First-principles data

According to DFT-PBEsol, chalcopyrite AgAlSe2 (I-42d) has a volume of 24.1 Å³ per atom. As measured, it has a volume of 23.83 Å³/atom (diffraction).
According to DFT-PBEsol, LaZnPS (R-3m, #166) has a volume of 22.3 Å³ per atom.
According to DFT-HSE06, SrMg2Nb2O8 (R3m) has a volume of 13.9 Å³ per atom.
At the DFT-r2SCAN level, NaLa2TaO6 (P21/c) shows a volume of 13.9 Å³ per atom.